perovskite yttrium scandate | BSE on r2SCAN | linear dichroism of the O K edge 1.18 Mb | depth of the O K edge's first peak under the conduction band by the Bethe-Salpeter equation 1.1 eV
SrTeO$_4$ (strontium tellurate) (space group Pbcn) | QSGW with the vertex | band gap by QSGW with the vertex 6.32 eV | least direct gap by QSGW with the vertex 6.33 eV
Sb3O4Cl (space group P2/c) | r2SCAN+rVV10 | density 5.42 g/cm³ | energy above competing phases 0 meV/atom | cohesive energy 4.06 eV/atom
Ag$_2$HgSiTeS$_3$ (space group Cm) | HSE06 | computed band gap 1.10 eV
SrPtIn (space group Pnma), (210) surface | r2SCAN+rVV10 | work function 3.29 eV
YCuSi (space group P63/mmc) | r2SCAN, with independent particles | film's extinction coefficient k at 365 nm 1.65 | film's refractive index n at 365 nm 2.70
Cd$_2$TeSe (space group R3m) | r2SCAN+rVV10 | density 5.70 g/cm³ | energy above competing phases 19 meV/atom | cohesive energy 2.57 eV/atom
β-VO(SO4) (space group Pnma) | r2SCAN+rVV10 | volume 11.4 Å³ per atom [experimental value: volume = 11.72 Å³/atom (diffraction)]
Rb$_2$Au$_4$Cd$_5$ (space group Fmmm), (131) facet | r2SCAN | surface energy 0.45 J/m²
Ta4C3 (space group R3m), (10-11) surface | r2SCAN | surface energy 2.70 J/m²
KTaO3 (space group Pm-3m) | HSE06 | computed band gap 3.58 eV [experimental value: band gap = 3.55 eV (295 K, spectroscopic ellipsometry)]
Mg$_2$OsH$_6$ (space group Fm$\bar{3}$m) | r2SCAN | computed Kane energy of the transition across the least direct gap 0.00 eV
Pa2MgIr2 (space group P4/mbm) | r2SCAN, intrinsic part, bands filled at 300 K | spin Hall conductivity in r2SCAN with the spin along its own flow 211 ħ/e S/cm | spin Hall conductivity in r2SCAN 570 ħ/e S/cm
NaCaP (space group F$\bar{4}$3m) | r2SCAN0 | electronic permittivity 4.96 | lowest optical vibration at Γ 204 cm⁻¹ | highest vibration at Γ, with the longitudinal shift 319 cm⁻¹
Ga$_2$TeSe$_2$ (space group I4$_1$md) | G₀W₀@r2SCAN (with r2SCAN's spin-orbit coupling added) | computed least direct gap by G0W0 with spin-orbit coupling 2.92 eV | computed excess of the least direct gap over the band gap by G0W0 with spin-orbit coupling 0.10 eV
Mg3TeO6 (space group R-3) | the Bethe-Salpeter equation (on r2SCAN's bands) | binding energy of the lowest singlet exciton by the Bethe-Salpeter equation 1.112 eV | height of the lowest singlet exciton above the lowest triplet 335.2 meV | best-polarised oscillator strength of the first bright exciton 1.8 per nm³ | total oscillator strength of the first bright exciton 1.22 per nm³ | separation of the lowest singlet from the first that isn't dark 516 meV | height of the first bright exciton above the lowest singlet 516 meV
BiGa2S4 (space group P4/nnc), temperature: 300 | Boltzmann equation in PET-MAD, on a structure that the potential relaxed and DFT didn't | mean lattice thermal conductivity at 300 K by the Boltzmann equation in a learned potential 4.12 W/(m K) | mean lattice thermal conductivity with one isotope of each element at 300 K by the Boltzmann equation in a learned potential 4.18 W/(m K) | mean width of the phonons, as a share of their frequency, at 300 K by the Boltzmann equation in a learned potential 1.89 % | share of the lattice thermal conductivity that is tunnelling between modes at 300 K by the Boltzmann equation in a learned potential 4.52 % | share of the heat-carrying phonons' scattering that is by four-phonon collisions at 300 K by the Boltzmann equation in a learned potential 7.7 % | free path beyond which half of the heat is carried at 300 K by the Boltzmann equation in a learned potential 45.9 nm
MnP-type zirconium monotelluride, (011) facet | r2SCAN | surface energy 0.86 J/m²
Cs$_2$CoSiO$_4$ (space group Cmc2$_1$) | r2SCAN+U | largest longitudinal piezoelectric strain coefficient 1.47 pC/N | largest longitudinal piezoelectric stress coefficient 0.02 C/m² | largest transverse coefficient e31,f of a clamped film 0.08 C/m² | hydrostatic piezoelectric coefficient 0.5 pC/N | least principal strain coefficient in a field along the polar axis -0.6 pC/N
Zn$_2$ScSbO$_6$ (space group R3) | r2SCAN | lattice thermal conductivity in its best direction at 300 K by the Boltzmann equation in r2SCAN 4.72 W/(m K)
Hg$_3$BeTe$_4$ (space group P$\bar{4}$3m) | r2SCAN | density 7.32 g/cm³ | energy above competing phases 31 meV/atom | cohesive energy 2.02 eV/atom
PdSe$_2$O$_5$ (space group C2/c) | an independent-particle absorption spectrum (r2SCAN, shifted to HSE06's gap) | computed height of the onset of absorption above the band gap 0.52 eV | birefringence at 589 nm 0.048 | refractive index at 589 nm 2.09
GaAlN$_2$ (space group Pna2$_1$), temperature: 300 | r2SCAN | lattice thermal conductivity in its best direction at 300 K by the Boltzmann equation in r2SCAN 110.67 W/(m K) | mean lattice thermal conductivity with one isotope of each element at 300 K by the Boltzmann equation in r2SCAN 114.69 W/(m K) | share of the heat-carrying phonons' scattering that is by four-phonon collisions at 300 K by the Boltzmann equation in r2SCAN 2.0 % | free path beyond which half of the heat is carried at 300 K by the Boltzmann equation in r2SCAN 846.3 nm | lattice thermal conductivity along a at 300 K by the Boltzmann equation in r2SCAN 109.41 W/(m K) | lattice thermal conductivity along b at 300 K by the Boltzmann equation in r2SCAN 110.48 W/(m K)
Ni2PdSi4 (space group R-3m) | r2SCAN | bulk modulus 170 GPa
HfTiIr (space group Imma) | r2SCAN | bulk modulus 193 GPa
orthorhombic lanthanum dititanate (space group Cmc2$_1$) | HSE06, on the structure from r2SCAN | electronic permittivity in HSE06 4.73
Si$_2$BP (space group Pna2$_1$), (120) facet | r2SCAN | surface energy 1.40 J/m²
Ba$_2$Sr$_3$Nb$_{10}$O$_{30}$ (space group P1) | r2SCAN | volume 14.0 Å³ per atom
3R-Nb$_2$CS$_2$ | optB86b-vdW | formation energy -0.99 eV per atom
α-GeSe (space group Pnma) | strained cells' levels (r2SCAN, without spin-orbit coupling) | electrons' deformation potential 5.0 eV
LiCa$_3$RuO$_6$ (space group R$\bar{3}$c), gap: HSE06, wavelength: 193, thickness: 500 | r2SCAN with independent particles and HSE06's gap, at long wavelengths | long-wave refractive index by independent particles 2.17 | long-wave birefringence by independent particles 0.019
ZnIn$_2$SnO$_6$ (space group R3) | G₀W₀@r2SCAN (with r2SCAN's spin-orbit coupling added) | computed least direct gap by G0W0 with spin-orbit coupling 3.44 eV | computed excess of the least direct gap over the band gap by G0W0 with spin-orbit coupling 0.04 eV